{"formula": "rock-salt BaTe", "xc": "HSEsol", "calculated band gap [eV]": 2.19}
{"formula": "hexagonal AuLaGe", "sg": "No. 186", "case": "uniaxially strained by +1.6% along [0001], zero transverse strain", "xc": "revPBE", "remark": "doubtful", "density of states within about 0.2 eV of the Fermi level [states/eV per atom]": 0.300}
{"formula": "TiNiSi", "sg": "F-43m", "xc": "DFT (PBEsol)", "formation energy [eV/atom]": -0.82}
{"formula": "hexagonal Au5Ba", "sg": "No. 191", "xc": "DFT (PBE)", "density of states within about 0.2 eV of the Fermi level [states/eV per atom]": 0.430}
{"formula": "tetragonal InScN2", "sg": "No. 123", "xc": "DFT (PBEsol)", "remark": "without LO-TO splitting", "highest zone-center phonon frequency [cm-1]": 507}
{"formula": "trigonal ZrSiC2", "sg": "No. 156", "xc": "DFT (PBEsol)", "remark": "doubtful", "static dielectric constant": 23.4}
{"formula": "AuCu2In", "sg": "P3m1", "case": "on the lattice of AuAg2In", "xc": "DFT (PBEsol)", "resistivity times mean free path, ρλ (along c) [10⁻¹⁶ Ω m²]": 12.95}
{"formula": "NaIn", "sg": "Fd-3m", "case": "+1.2% biaxial strain in the (001) plane", "xc": "MACE-MPA-0 (machine-learned potential)", "energy relative to the unstrained cell [meV/atom]": 0.420, "mean in-plane stress, positive in tension [GPa]": 0.220}
{"formula": "RuRh", "sg": "P-3m1", "xc": "PET-OMAD-S (machine-learned potential)", "volume [Å³/atom]": 13.4}
{"formula": "rutile GeO2", "measured": "highest zone-centre phonon 870 cm⁻¹ (rutile, single crystal, nonpolarized backscattering Raman)", "xc": "DFT (PBEsol)", "remark": "without LO-TO splitting", "highest zone-center phonon frequency [cm-1]": 817}
{"formula": "cubic In4Sb3As", "sg": "No. 215", "xc": "PET-OMAD-S (machine-learned potential)", "bulk modulus [GPa]": 43}
{"formula": "zinc-blende ZnS", "case": "(001) in-plane biaxial strain of +0.8%", "measured": "unstrained ZnS (zincblende, F-43m): bulk modulus 77.6 GPa", "xc": "DFT (PBEsol)", "bulk modulus [GPa]": 78}